Simulation summary

Within DFT-HSE06, tetragonal strontium rhenium oxide Sr2ReO4 (space group I4/m) is found to have a computed smallest direct gap of 2.30 eV, a D_calc of 5.88 g cm⁻³ and an E_compound − E_competing phases of 6 meV per atom.
γ-Ni2SiO4 was studied in r2SCAN+U, where its computed smallest direct gap equals 3.71 eV.
Within DFT-HSE06, cubic SiO2 (space group I-43m) is found to have a computed smallest direct gap of 7.78 eV. Experiment gives SiO2 (P42/mnm) an optical gap of 8.75 eV (single crystal, 290 K, optical absorption threshold).
Within DFT-HSE06, monoclinic PbMgCd4O2(OH)6F4 (space group Pm) is found to have a computed smallest direct gap of 2.12 eV and a bandgap calculated with spin–orbit coupling (SOC) of 2.12 eV.